DFT results

According to r²SCAN, Ba2LaNbO6 (Fm-3m) has a volume of 16 Å³/atom. As measured, Ba2LaNbO6 (C2/m) has a volume of 16.10 Å³/atom (diffraction).